First-principles data

| compound | symmetry | case | method | cell volume per atom [Å^3/atom] | experimental value |
|---|---|---|---|---|---|
| hexagonal SrCuGe | P-6m2 | - | r2SCAN meta-GGA | 23.4 | - |
| CaCuTeF | P4/nmm | - | r2SCAN meta-GGA | 18.8 | - |
| Ti2MoGeSi5 | C2 | - | DFT-LDA | 13.7 | - |
| orthorhombic Y2NiZnSi2 | Pmm2 | - | HSE06 hybrid DFT | 19.0 | - |
| orthorhombic TaMoNiPt | Pmmm | - | r2SCAN meta-GGA | 14.6 | - |
| SnSi2 | I-4m2 | - | GGA-PBEsol | 24.4 | - |
| TiMoPtAl3 | Amm2 | - | GGA-PBEsol | 14.9 | - |
| rhombohedral YRbO2 | R-3m | - | DFT-LDA | 18.5 | - |
| monoclinic BaHBrCl | Pm | at 1 GPa | HSE06 hybrid DFT | 26.4 | - |
| rhombohedral TeSe2 | R-3m | +2% biaxial strain in the (0001) plane | r2SCAN+D3(BJ) | 28.5 | - |
| orthorhombic HfPd5 | Cmmm | - | PET-OMat-S (machine-learned potential) | 15.9 | - |
| orthorhombic La2PtSn3 | Imm2 | - | PET-OMAD-S (machine-learned potential) | 27.4 | - |
| ZrCu2In | Fm-3m | at 6 GPa | PET-OMAD-S (machine-learned potential) | 15.2 | ZrCu2In (Fm-3m) at ambient pressure: volume = 16.15 Å³/atom (diffraction) |
| BaAuZn2Ga | I4mm | - | MACE-MPA-0 (machine-learned potential) | 23.1 | - |
| Zr3S3SeTe2 | Cm | - | rVV10 | 26.8 | - |
| monoclinic CoPtCu10 | C2/m | at 6 GPa | HSE06 hybrid DFT | 11.9 | - |
| orthorhombic Si3C | Pmn21 | -1.5% biaxial strain in the (100) plane | Tersoff (force field) | 14.0 | - |
| orthorhombic SnBi3 | Pmm2 | - | vdW-DF3-opt2 | 32.9 | - |
| orthorhombic CaLaPdCu | Amm2 | - | MACE-MPA-0 (machine-learned potential) | 24.9 | - |
| Ca2MgTe3 | Immm | - | DFT-LDA | 28.5 | - |
| LiSeSbS | Pm | - | GGA-PBEsol | 22.0 | - |
| monoclinic Si2SnGe | Cc | -2% uniaxial strain along [001] | GGA-PBEsol | 23.5 | - |
| trigonal BaAl2C2 | P-3m1 | - | r2SCAN meta-GGA | 15.3 | - |
| chalcopyrite CuGaSe2 | I-42d | at 1 GPa | GGA-PBEsol | 21.2 | CuGaSe2 (I-42d) at ambient pressure: volume = 21.76 Å³/atom (293 K, diffraction) |